hcp Ag (P63/mmc) by HSEsol -> lowest optical phonon at the zone centre (negative if imaginary) 74.97 cm⁻¹
hexagonal PtSn, +1.6% biaxial strain in the (11-20) plane by HSEsol+SOC -> volume 19.9 Å³/atom [experiment: unstrained PtSn (P63/mmc): volume 19.78 Å³/atom (diffraction)]
Au-Mn-Cu compound Au8MnCu3 (C2/m, #12) by r2SCAN -> density of states within about 0.4 eV of the Fermi level 0.304 states/eV per atom, spin polarisation near the Fermi level -7.80 %, highest zone-centre vibration of the computed cell 218.8 cm⁻¹, largest spin moment on one atom 4.288 μB
TiMoCN (I-4m2, #119), on the lattice of TiNbCN by BLYP -> density of states within about 0.2 eV of the Fermi level 0.640 states/eV per atom
ordered AlP0.2Sb0.8 (R3m, #160) by optB86b-vdW -> hole mass (harmonic mean over directions) 0.201 m_e
B1 niobium carbide, +1.5% uniaxial strain along [111] by MEAM (force field) -> lowest optical phonon at the zone centre (negative if imaginary) 514.4 cm⁻¹
silver gold lead oxide AgAuPbO2 (C2/c, #15) by r2SCAN -> mean distance from Pb to its 4 nearest neighbours 2.362 Å
W-Ir-Ni compound W6IrNi (Pm-3, #200), on the lattice of Nb6IrNi by r2SCAN -> mean distance to the nearest neighbour 2.629 Å, mean distance from the W site to its 14 nearest neighbours 2.970 Å
Ta-Ti-Mo-Rh compound TaTiMoRh (P4mm, #99) by r2SCAN -> density of states within about 0.2 eV of the Fermi level 0.495 states/eV per atom, mean Fermi velocity 3.233 10⁵ m/s, Drude plasma energy (mean over directions) 3.463 eV, Drude plasma energy (in the basal plane) 3.841 eV, resistivity times mean free path, ρλ (mean over directions) 19.32 10⁻¹⁶ Ω m², resistivity times mean free path, ρλ (in the basal plane) 15.65 10⁻¹⁶ Ω m²
ordered SnGe1.5Si0.5N4 (R3m, #160), -0.75% uniaxial strain along [0001] by r2SCAN -> lowest optical phonon at the zone centre (negative if imaginary) 120.9 cm⁻¹, mean lattice thermal conductivity at 300 K 15.14 W/(m K), lattice thermal conductivity across the c axis at 300 K 14.42 W/(m K), lattice thermal conductivity along the c axis at 300 K 16.59 W/(m K), mean lattice thermal conductivity at 300 K with a single isotope of each element 15.60 W/(m K)
wurtzite gallium phosphide (P63mc, #186), +1.5% biaxial strain in the (11-20) plane by BLYP (remark: doubtful) -> mean electronic relative permittivity 11.23, long-wavelength refractive index (mean over directions) 3.350 [experiment: unstrained GaP (F-43m): refractive index 3.02; unstrained GaP (cubic, F-43m): electronic permittivity 9.1]
Li-Rh-Mg compound LiRh2Mg (Fm-3m, #225) by PET-OMat-S (machine-learned potential) (remark: without LO-TO splitting) -> highest zone-center phonon 393 cm-1
Ti-W compound TiW3 (P4/mmm, #123) by AM05 -> density of states within about 0.2 eV of the Fermi level 0.697 states/eV per atom, mean Fermi velocity 5.974 10⁵ m/s
Ca-Cu-Al compound CaCuAl (P4/nmm, #129) by r2SCAN -> resistivity times mean free path, ρλ (along c) 36.15 10⁻¹⁶ Ω m²
strontium bismuth selenide Sr3Bi2Se6 (R-3m, #166), -1.5% uniaxial strain along [1-100], other dimensions held by r2SCAN+D3(BJ) (remark: without LO-TO splitting) -> highest zone-center phonon 208 cm-1
Ni-Ga-Sn compound NiGaSn (F-43m, #216) by r2SCAN -> elastic constant C44 45.11 GPa, Poisson's ratio (Hill average) 0.317, longitudinal speed of sound in a polycrystal 4.568 km/s, transverse speed of sound in a polycrystal 2.366 km/s, elastic Debye temperature 305.3 K
NbW2Mo (F-43m) by HSE06 -> lowest optical phonon at the zone centre (negative if imaginary) 187.7 cm⁻¹
Mg-Ir-Zn compound MgIrZn2 (P4/mmm, #123) by MS2 -> density of states within about 0.2 eV of the Fermi level 0.406 states/eV per atom, mean Fermi velocity 6.701 10⁵ m/s
La-Ni-Cu-Ga compound LaNiCuGa (R3m, #160) by LDA (remark: doubtful: it includes the strain energy of another functional's geometry) -> formation energy -0.39 eV/atom
Pt2Cu (C2/c) by PET-OMAD-S (machine-learned potential) -> volume 14.0 Å³/atom
HfS3 (P21/m), +3.6% shear strain between [100] and [010] by r2SCANh -> computed smallest direct gap 1.906 eV [experiment: HfS3 (monoclinic ZrSe3-type, P21/m): smallest direct gap 2.3 eV (nanostructure, UV-vis-NIR absorption)]
ordered Cd0.8Hg0.2S0.8Te0.2 (I-4m2, #119) by r2SCAN -> density 5.512 g/cm³, mean distance to the nearest neighbour 2.585 Å, lattice constant a 4.284 Å, lattice constant c 29.75 Å, mean distance from the Hg site to its 4 nearest neighbours 2.577 Å
indium lead chloride In2PbCl6 (R3, #146) by PET-MAD-S 1.6 (machine-learned potential) (remark: without LO-TO splitting) -> highest zone-center phonon 281 cm-1
TaNb2Ru3Ni3Cu3 (P-1, #2) by HSE06 -> volume 13.1 Å³/atom